Calculated properties

We ran DFT (PBEsol) on zinc-blende SnGe and found that its volume is 28.5 Å³/atom. Experimentally, Sb2S3 (Pnma) has a volume of 24.33 Å³/atom (225 K, diffraction). We ran PBE+D3(BJ) on diantimony trisulfide [C2/m, monoclinic] and found that its volume is 23.8 Å³/atom. As measured, GaSe (P63/mmc) has a volume of 24.24 Å³/atom (diffraction). We ran rev-vdW-DF2 on gallium monoselenide [C2/m, monoclinic] and found that its volume is 24.9 Å³/atom. When SnLiNa₂ [P6₃/mmc, hexagonal] is calculated with DFT-LDA, the volume is 25.1 Å³/atom. In the lab, MgH2 (P42/mnm) shows a volume of 10.27 Å³/atom (diffraction). When α-magnesium dihydride is calculated with r2SCAN meta-GGA, the volume is 10.0 Å³/atom. We ran PBE+D3(BJ) on SbI₃Cl₃F₅ [P1, triclinic] and found that its volume is 27.0 Å³/atom. When Mg3SnGe2Si2N8 [P1] is calculated with SevenNet-0 (machine-learned potential), the volume is 12.2 Å³/atom. When Mo₂WS₆ [Cm, monoclinic] is calculated with r²SCAN+D3(BJ), the volume is 17.9 Å³/atom. We ran PBEsol+D3(BJ) on CNH₆F [R3m, rhombohedral] and found that its volume is 8.0 Å³/atom. We ran PET-OMAD-S (machine-learned potential) on Mg2ZnO3 [C2/m] and found that its volume is 9.5 Å³/atom. When Mn₂PAs [Pmc2₁, orthorhombic] is calculated with DFT (PBEsol), the volume is 12.7 Å³/atom. When WSnO₅ [Pmc2₁, orthorhombic] is calculated with SevenNet-0 (machine-learned potential), the volume is 18.5 Å³/atom. When TiGeSi [Fdd2, orthorhombic] is calculated with DFT (PBEsol), the volume is 14.6 Å³/atom. When WTa [Cmmm, orthorhombic] is calculated with PET-OMAD-S (machine-learned potential), the volume is 16.5 Å³/atom. In experiments on CdS (P63mc), the volume is 25.12 Å³/atom (diffraction). When wurtzite cadmium monosulfide [P6₃mc, hexagonal] is calculated with PET-MAD-S 1.6 (machine-learned potential), the volume is 25.4 Å³/atom. In experiments on CdSe (P63mc), the volume is 28.05 Å³/atom (diffraction). We ran SevenNet-0 (machine-learned potential) on zinc-blende cadmium(II) selenide and found that its volume is 30.0 Å³/atom.